Computed values

- GaS (space group P-6m2), atomically thin sheet, 1-layer slab: DFT-LDA electron affinity (EA) 3.81 eV
- YScN2 (space group C2/m), (010) surface, 6.7 Å film: GGA-PBE electron affinity (EA) 2.07 eV
- alpha-quartz BeF<sub>2</sub>, (0001) slab, t<sub>film</sub> = 8.7 Å: DFT-LDA electron affinity (EA) 3.04 eV
- GeSiO4 (space group Cmmm), (100) surface, 12.1 Å film: HSE06@PBE electron affinity (EA) 4.71 eV
- InAlO<sub>3</sub> (space group R3c), (11-20) slab, t<sub>film</sub> = 7.7 Å: GGA-PBEsol electron affinity (EA) 4.85 eV
- CdI2-type MgBr<sub>2</sub>, atomically thin sheet, 4-layer stack: HSE06@PBE electron affinity (EA) 2.35 eV
- InGaSTe (space group Pmn2<sub>1</sub>), (100) slab, t<sub>film</sub> = 4.1 Å: GGA-PBEsol electron affinity (EA) 4.84 eV
- GeSSe (space group P3m1), atomically thin sheet, 1-layer slab: PBE+D3 (remark: doubtful) electron affinity (EA) 5.51 eV
- SnPtSSe<sub>3</sub> (space group Pm), atomically thin sheet, 2-layer stack: rev-vdW-DF2 (remark: doubtful) electron affinity (EA) 4.81 eV
- Hf<sub>4</sub>Se<sub>3</sub>S<sub>5</sub> (space group Cm), atomically thin sheet, 1-layer slab: PBE+D3(BJ) electron affinity (EA) 5.06 eV
- corundum-type In<sub>2</sub>O<sub>3</sub> (space group R-3c), (0001) slab, t<sub>film</sub> = 4.8 Å: GGA-PBE electron affinity (EA) 4.39 eV [observed: In2O3 (Ia-3): electron affinity = 4.5 eV]
- monoclinic Bi₄SSeTe₄ (space group C2/m, No. 12), nanosheet, thickness 1 layer: PBE+D3(BJ) electron affinity (EA) 4.44 eV
- α-SnSe (space group Pnma), atomically thin sheet, 1-layer slab: DFT-LDA electron affinity (EA) 3.66 eV [observed: SnSe (orthorhombic (GeS-type, Pnma)): electron affinity = 4.03 eV ((100) face, photoemission plus optical absorption)]
- ilmenite-type NiTiO<sub>3</sub>, (0001) slab, t<sub>film</sub> = 18.4 Å: GGA-PBE electron affinity (EA) 6.85 eV
- SnGe<sub>2</sub>SeTe<sub>2</sub> (space group Cm), (010) slab, t<sub>film</sub> = 4.2 Å: PW91 electron affinity (EA) 3.99 eV
- Ga3NO3 (space group P63/m), (0001) surface, 7.8 Å film: HSE06@PBE electron affinity (EA) 4.25 eV